Simulation summary

- hexagonal Sr<sub>2</sub>Y<sub>2</sub>CP<sub>2</sub> (P-6m2, #187), neutral vacant C site, 28-atom simulation cell: GGA-PBEsol average outward relaxation of the first-neighbor shell around the defect 0.144 angstrom, maximum change in position of a host atom 0.144 angstrom
- hexagonal close-packed palladium, (10-10) surface, t<sub>film</sub> = 14.1 Å: DFT-LDA electronic density of states near the Fermi level (within about 0.2 eV) 2.209 states/eV per atom
- trigonal MnFeSe<sub>2</sub> (P-3m1, #164), (11-20) surface, t<sub>film</sub> = 3.8 Å: GGA-PBE specific surface energy 0.25 J/m²
- trigonal InGaN<sub>2</sub> (P3m1, #156), neutral vacant N site (next to 1 Ga and 3 In), 36-atom simulation cell: GGA-PBEsol calculated widest band gap in the vicinity of the Fermi level 1.130 eV, calculated HOMO-LUMO energy gap ΔE<sub>HL</sub> 0.000 eV [observed: In0.5Ga0.5N (alloy, wurtzite, P63mc): band gap = 1.75 eV (film, 295 K, optical absorption)]
- triclinic Zn<sub>3</sub>Hg<sub>3</sub>S<sub>4</sub>Se<sub>2</sub> (P1, #1): r²SCAN+D3(BJ)-ATM ΔE<sub>mix</sub> vs. Cm Hg<sub>3</sub>S<sub>2</sub>Se and Cm Zn<sub>3</sub>S<sub>2</sub>Se 17.60 meV atom⁻¹
- PI3 (R-3), neutral I vacancy, 32-atom cell: PBE+D3(BJ) average outward relaxation of the first-neighbor shell around the defect -0.294 angstrom, maximum change in position of a host atom 0.424 angstrom
- monoclinic Ni<sub>3</sub>Sn<sub>3</sub>Bi (Cm, #8), (010) surface, t<sub>film</sub> = 10.2 Å: GGA-PBEsol work function φ 4.47 eV
- cubic Pt<sub>3</sub>Hg (Pm-3m, #221): WC electronic density of states near the Fermi level (within about 0.4 eV) 0.893 states/eV per atom
- monoclinic InSc<sub>3</sub>Al<sub>2</sub>N<sub>6</sub> (Cm, #8): DFT-LDA calculated E<sub>g</sub> 2.40 eV
- In6AsSb5 (P3m1): r²SCAN+D3(BJ) (remark: doubtful: it includes the strain energy of another functional's geometry) enthalpy of formation -0.23 eV per atom
- monoclinic W<sub>2</sub>S<sub>3</sub>Se (Cm, #8), nanosheet, 2L: GGA-PBE (remark: doubtful) ionization energy 5.53 eV
- SnPt2Se6 (C2/m), sheet, 2 layers: PBE+D3(BJ) mean nearest-neighbour distance 2.540 angstrom, distance between the outermost atomic planes 8.406 angstrom, average spacing between adjacent layers 5.377 angstrom
- Sc3In2GaN6 (C2/m): GGA-PBE (remark: doubtful: it includes the strain energy of another functional's geometry) ΔE<sub>mix</sub> vs. R-3m ScInN<sub>2</sub> and R-3m ScGaN<sub>2</sub> 17.09 meV atom⁻¹
- B19 MoIr: vdW-DF-cx electronic density of states near the Fermi level (within about 0.2 eV) 0.691 states/eV per atom, average Fermi velocity 5.655 10⁵ m/s
- monoclinic PdPtHgTe<sub>3</sub> (C2/m, #12): GGA-PBEsol (remark: doubtful) enthalpy of formation -0.30 eV per atom
- trigonal Hg<sub>2</sub>SSe (P3m1, #156), (11-20) surface, t<sub>film</sub> = 8.5 Å: GGA-PBEsol EA 4.71 eV
- AlTaO4 (C2/m), (001) surface, 18.5 Å film: PBE0@PBE ionization energy 8.53 eV
- trigonal Ru<sub>2</sub>Ni (P-3m1, #164), (11-20) surface, t<sub>film</sub> = 5.3 Å: MACE-MPA-0 (machine-learned potential) specific surface energy 2.51 J/m²
- tetragonal HfTaO<sub>4</sub> (P4/mmm, #123), (101) surface, t<sub>film</sub> = 8.6 Å: PW91 electronic density of states near the Fermi level (within about 0.2 eV) 0.692 states/eV per atom
- tetragonal SrAg<sub>2</sub>As<sub>2</sub> (P4/nmm, #129), (100) surface, t<sub>film</sub> = 4.4 Å: DFT-LDA work function φ 4.29 eV
- trigonal TaNb<sub>2</sub>C<sub>3</sub> (P-3m1, #164), Mo at the Nb position, 1 of 8 replaced: GGA-PBEsol electronic density of states near the Fermi level (within about 0.4 eV) 0.343 states/eV per atom
- SnBi, film, in (001) orientation,, ≈10 Å thick, Sn → Al substitution at the outermost Sn sites: DFT-LDA work function φ 4.52 eV
- thortveitite-type Cd2As2O7 (C2/m), (110) surface, 16.4 Å film: GGA-PBEsol specific surface energy 0.48 J/m²
- Ga5P3As2 (Cm), neutral Ga vacancy (site 1 of 5), 30-atom cell, from the pure elements: rSCAN (remark: doubtful: it includes the strain energy of another functional's geometry) formation energy 3.42 eV